C5Si7 in P3m1 was studied in PBEsol, where its lattice parameter a equals 3.127 Å, its lattice parameter c equals 16.58 Å, its density ρ equals 3.034 g cm⁻³, its mean NN distance equals 1.854 Å, its min. Si–1NN distance equals 1.883 Å and its longest Si bond length in the first coordination shell equals 1.927 Å.
Within PBE+U, GeNi4O7 in P6_3 is found to have a lattice parameter a of 7.761 Å and a lattice parameter c of 4.818 Å.
An isolated sheet of AlBP2 was studied in PBEsol, where its lattice parameter a equals 3.478 Å, its lattice constant b equals 6.321 Å, its mean NN distance equals 1.963 Å and its vertical distance between the top and bottom atoms equals 0.000 Å.
Within PBE, ordered W0.75Mo0.25N in Pmm2 is found to have a lattice parameter a of 2.872 Å, a lattice constant b of 5.793 Å, a lattice parameter c of 4.975 Å, a density ρ of 14.11 g cm⁻³, a mean NN distance of 2.181 Å and a min. W–1NN distance of 2.152 Å.
In experiments on Ge (P63/mmc), a = 3.99, c = 13.107 Å (4-layer polytype, powder X-ray diffraction refinement). In experiments on Ge (diamond, Fd-3m), the density is 5.3 g/cm³ (300 K). Within PBE, 4H-germanium is found to have a lattice parameter a of 4.068 Å, a lattice parameter c of 13.31 Å, a density ρ of 5.056 g cm⁻³ and a mean NN distance of 2.488 Å.
When unstrained CuPt (hongshiite, R-3m) is measured, the density is 15.75 g/cm³. CuPt in P3m1 (+1.5% biaxial strain in the (0001) plane) was studied in r2SCAN, where its lattice parameter a equals 2.747 Å, its lattice parameter c equals 12.75 Å, its density ρ equals 15.47 g cm⁻³, its mean NN distance equals 2.583 Å, its min. Pt–1NN distance equals 2.622 Å and its longest Pt bond length in the first coordination shell equals 2.887 Å.
Al2MgCSi in P3m1 (at 3 GPa) was studied in r2SCAN, where its lattice parameter a equals 3.693 Å, its lattice parameter c equals 6.195 Å, its density ρ equals 2.687 g cm⁻³ and its mean NN distance equals 2.254 Å.
ordered AlSb0.25As0.75 in P-43m was studied in PBEsol, where its lattice parameter a equals 5.802 Å, its density ρ equals 3.863 g cm⁻³, its mean NN distance equals 2.499 Å, its min. As–1NN distance equals 2.484 Å and its longest As bond length in the first coordination shell equals 2.484 Å.
Within PBEsol, Y2ScGaAlN5 in Cm (+1.5% uniaxial strain along [100]) is found to have a lattice parameter a of 10.56 Å, a lattice constant b of 3.190 Å, a lattice parameter c of 7.928 Å, a density ρ of 5.476 g cm⁻³, a mean NN distance of 2.107 Å and a min. Ga–1NN distance of 1.965 Å.
Within PBEsol, an isolated sheet of PbO (lead(II) oxide) is found to have a lattice parameter a of 3.969 Å, a mean NN distance of 2.318 Å, a vertical distance between the top and bottom atoms of 2.397 Å, a min. O–1NN distance of 2.318 Å and a longest O bond length in the first coordination shell of 2.318 Å.
SnCaNa2O4 in C2/m (-0.8% biaxial strain in the (010) plane) was studied in PBEsol, where its lattice parameter a equals 11.04 Å, its lattice constant b equals 3.268 Å, its lattice parameter c equals 5.679 Å, its density ρ equals 4.426 g cm⁻³, its mean NN distance equals 2.192 Å and its min. O–1NN distance equals 2.064 Å.
Within PBEsol, Cu2Ni2Ru in C2/m is found to have a lattice parameter a of 7.950 Å, a lattice constant b of 3.547 Å, a lattice parameter c of 5.660 Å, a density ρ of 10.01 g cm⁻³, a mean NN distance of 2.491 Å and an interaxial angle β in the conventional cell of 134.1 deg.
Within PBEsol, an isolated sheet of PbBr2 (lead bromide) is found to have a lattice parameter a of 4.368 Å, a mean NN distance of 3.025 Å, a vertical distance between the top and bottom atoms of 3.339 Å, a min. Br–1NN distance of 3.025 Å and a longest Br bond length in the first coordination shell of 3.025 Å.
Within PBE, AuCoMoTi in P4mm (+0.8% biaxial strain in the (001) plane) is found to have a lattice parameter a of 3.192 Å, a lattice parameter c of 5.934 Å, a density ρ of 10.98 g cm⁻³, a mean NN distance of 2.633 Å, a min. Au–1NN distance of 2.735 Å and a longest Au bond length in the first coordination shell of 3.192 Å.
Within PBEsol, Hf2LaKO6 in I-42m is found to have a lattice parameter a of 5.688 Å, a lattice parameter c of 8.323 Å, a density ρ of 7.783 g cm⁻³, a mean NN distance of 2.179 Å, a min. K–1NN distance of 2.744 Å and a longest K bond length in the first coordination shell of 3.524 Å.
Within PBE, ordered Sn0.125Si0.375Ge0.5 in R3m (-2.25% biaxial strain in the (0001) plane) is found to have a lattice parameter a of 3.971 Å, a lattice parameter c of 40.37 Å, a density ρ of 4.461 g cm⁻³, a mean NN distance of 2.436 Å, a min. Sn–1NN distance of 2.556 Å and a longest Sn bond length in the first coordination shell of 2.672 Å.
In experiments on NiFe (tetrataenite, P4/mmm), the density is 8.28 g/cm³. NiFe in Pm-3m was studied in PBEsol, where its lattice parameter a equals 2.807 Å, its density ρ equals 8.604 g cm⁻³, its mean NN distance equals 2.431 Å and its min. NN distance for Ni equals 2.431 Å.
GaInSc2Se6 in P-3m1 was studied in r2SCAN, where its lattice parameter a equals 4.302 Å, its lattice parameter c equals 16.28 Å, its density ρ equals 4.762 g cm⁻³ and its mean NN distance equals 2.655 Å.
Within PBEsol, CoMnLa2Si2 in P-4m2 (+2.4% uniaxial strain along [110]) is found to have a lattice parameter a of 4.106 Å, a lattice parameter c of 6.946 Å, a density ρ of 6.351 g cm⁻³, a mean NN distance of 2.555 Å, a min. Si–1NN distance of 2.337 Å and a longest Si bond length in the first coordination shell of 2.337 Å.
Within PBEsol, Ag3Pd in P-6m2 is found to have a lattice parameter a of 2.815 Å, a lattice parameter c of 9.357 Å, a density ρ of 11.12 g cm⁻³ and a mean NN distance of 2.810 Å.
Within PBEsol, W3GeSi5 in Fmm2 (at 2.5 GPa) is found to have a lattice parameter a of 4.538 Å, a lattice constant b of 13.61 Å, a lattice parameter c of 7.850 Å, a density ρ of 10.47 g cm⁻³, a mean NN distance of 2.586 Å and a min. Ge–1NN distance of 2.607 Å.
Measurements on Ni20Al3B6 (Fm-3m) find a = 10.48 Å (τ, cF116). Ni20Al3B6 in Fm-3m was studied in PBE, where its lattice parameter a equals 10.46 Å.
HfZrO4 in Pc (+2.25% biaxial strain in the (010) plane) was studied in PBE, where its lattice parameter a equals 5.190 Å, its lattice constant b equals 5.216 Å, its lattice parameter c equals 5.220 Å, its density ρ equals 7.844 g cm⁻³, its mean NN distance equals 2.095 Å and its min. Zr–1NN distance equals 2.076 Å.
gamma′-Fe4C in Pm-3m (-1.5% uniaxial strain along [111]) was studied in PBE, where its lattice parameter a equals 3.780 Å, its density ρ equals 7.241 g cm⁻³, its mean NN distance equals 2.043 Å, its min. C–1NN distance equals 1.890 Å, its longest C bond length in the first coordination shell equals 1.890 Å and its mean lateral strain ε_lat equals 0.695 %.